KSr2BiTi4O12 (Pmm2) was studied in DFT (r2SCAN), where its calculated E$_g$ equals 2.61 eV. BeZrY$_2$B$_5$ (P-6m2, No. 187) (spin-orbit: if heavy) was studied in r2SCAN with the coupling to phonons, where its Sommerfeld coefficient γ (r2SCAN, SOC-corrected where applicable) equals 10.22 mJ/(mol K²). BeS (P63mc) was studied in DFT (r2SCAN), where its enthalpy of formation equals -1.22 eV per atom. Experiment gives BeS (F-43m) a formation enthalpy of -55.8 kcal/mol (298 K). SnSrS$_3$ (Pnma, No. 62) was studied in HSE06+D3, where its net magnetic moment μ equals 0.00 μB/atom. Within DFT-PBEsol, Sc$_4$LiB$_4$O$_2$N (P-3m1, No. 164) is found to have an enthalpy of formation of -1.79 eV per atom. Ni$_2$MnGdSb$_2$ (I-42d, No. 122) was studied in DFT (r2SCAN), where its maximum local moment m$_{max}$ equals 7.05 Bohr magnetons, its μ$_{0M}$ equals 0.29 T, its unsigned degree of spin polarisation at E$_F$ equals 67 % and its min(E$_{non}$-FM) − E$_{FM}$ equals -15 meV per magnetic atom. Within DFT (r2SCAN), ordered Mg$_{0.5}$Zn$_{0.5}$O (R-3m, No. 166) is found to have a calculated E$_g$ of 3.38 eV. Measurements on Mg0.5Zn0.5O (alloy, P63mc) find a band gap of 4.5 eV (film). Ag$_2$BeGeTe$_4$ (I$\bar{4}$2m, #121) was studied in hybrid DFT (HSE06), where its cell volume per atom equals 28.8 Å3/atom. Within DFT (r2SCAN), ScGeTe$_3$ (R-3, No. 148) is found to have a mass density of 5.10 g cm⁻³ and a cohesion energy of 3.72 eV per atom. HgCu$_2$SiTe$_4$ (Pmn2$_1$, No. 31) was studied in r2SCAN+rVV10, where its calculated E$_g$ equals 0.43 eV. Within DFT (r2SCAN), a (001)-oriented monoclinic CuB3SeS3 surface (C2/m) is found to have a work function φ of 4.84 eV. Within r2SCAN+rVV10, TeSe2 (C2) is found to have a cell volume per atom of 28.8 Å3/atom. Ni3Ge2 (P-6m2) was studied in DFT (r2SCAN), where its incompressibility equals 175 GPa. Within DFT (r2SCAN), Zr2MoC3 (Immm) is found to have an enthalpy of formation of -0.62 eV per atom. Within r2SCAN+U, CrGeMoO6 (P42nm) is found to have a maximum local moment m$_{max}$ of 2.39 Bohr magnetons, a μ$_{0M}$ of 0.00 T and a min(E$_{non}$-FM) − E$_{FM}$ of -10 meV per magnetic atom. Within Boltzmann equation in r2SCAN+U, RhCo$_3$Mg$_6$Cu$_{13}$Sb$_3$O$_{26}$ (R3, No. 146) (temperature: 300, grain: 50) is found to have an average phonon linewidth-to-frequency ratio at 300 K from the Boltzmann transport equation with r2SCAN+U of 1.00 %. Within hybrid DFT (HSE06), CaSi$_2$C$_2$ (R-3m, No. 166) is found to have an enthalpy of formation of -0.15 eV per atom. Within DFT (r2SCAN), AcPaO4 (R-3m) is found to have a G-modulus of 70 GPa and an elastic modulus (E) of 186 GPa. Within hybrid DFT (HSE06), OsFePb$_2$O$_6$ (Imma, No. 74) (remark: the magnetic order is undecided) is found to have a net magnetic moment μ of 0.00 μB/atom. Within DFT (r2SCAN), Ga$_6$Er (P4/nbm, No. 125) is found to have an enthalpy of formation of -0.33 eV per atom. Within r2SCAN with spin-orbit coupling, by independent particles and with the shift to HSE06's gap, at long wavelengths, Li6Zn2In4Ga8Se12S5 (P3m1) (gap: HSE06, wavelength: 589, thickness: 500) is found to have a n(0) (IPA, with SOC) of 2.57 and a long-wavelength birefringence in the independent-particle approximation with spin-orbit coupling of 0.017. Within DFT (r2SCAN), Al$_5$Mg$_6$CsTe$_{14}$ (P1, No. 1) is found to have a cell volume per atom of 34.4 Å3/atom. Within r2SCAN+rVV10, the (11-22) ordered K$_{0.5}$Na$_{0.5}$ZnAs surface (P-3m1, No. 164) is found to have an E$_{surf}$ of 0.65 J/m². ZrGe$_3$ (Cmcm, No. 63) was studied in DFT (r2SCAN), where its incompressibility equals 108 GPa. Within hybrid DFT (HSE06), In$_2$Zn$_4$As$_3$I$_5$ (Pmm2, No. 25) (carriers: both) is found to have an assured N$_v$*K* for holes (HSE06) of 4.4, a smallest HSE06-calculated vertical energy distance from the hole band to the next band near the VB edge of 0.64 eV and an average effective mass of the heavier carrier (HSE06) of 0.25 mₑ. the (10-12) GaTi$_4$C$_3$ MAX phase surface was studied in DFT (r2SCAN), where its E$_{surf}$ equals 2.36 J/m². TiMnBiO$_5$ (Pbam, No. 55) was studied in r2SCAN+U, where its mass density equals 6.69 g cm⁻³ and its energy above the convex hull of competing phases equals -3 meV per atom. digallium monosulfide (P-3m1, No. 164) was studied in HSE06+D3, where its cell volume per atom equals 17.7 Å3/atom. Within r2SCAN+D4, V$_2$Ga$_2$PtTe$_7$ (P3m1, No. 156) is found to have a G-modulus of 20 GPa and an elastic modulus (E) of 50 GPa. PtFeSb$_6$ (C2/m, No. 12) was studied in DFT (r2SCAN), where its calculated E$_g$ equals 0.23 eV. WIn$_6$O$_{12}$ (R-3, No. 148) was studied in Boltzmann equation in r2SCAN, where its relative coherence contribution to the lattice thermal conductivity at 300 K (BTE, r2SCAN) equals 19.11 %, its ratio of κ$_L$ in the most conductive direction to that in the least conductive at 300 K (Boltzmann transport, r²SCAN) equals 1.26, its r2SCAN BTE phonon thermal conductivity κ$_{ph}$ in the direction of poorest heat conduction at 300 K equals 3.23 W m⁻¹ K⁻¹, its mean relative phonon linewidth at 300 K (r2SCAN) equals 3.9 % and its average lattice thermal conductivity at 300 K (r2SCAN) equals 3.5 W m⁻¹ K⁻¹. Within derived from AMSET without the carriers' screening of phonons (r2SCAN's bands fitted to HSE06's, with spin-orbit coupling), and from the phonons' Boltzmann equation (r2SCAN+rVV10), AlAuGeTe$_4$ (I-4, No. 82) (temperature: 300) is found to have a p-type zT_max at 600 K with κ$_{lat}$ extrapolated from 300 K of 0.78.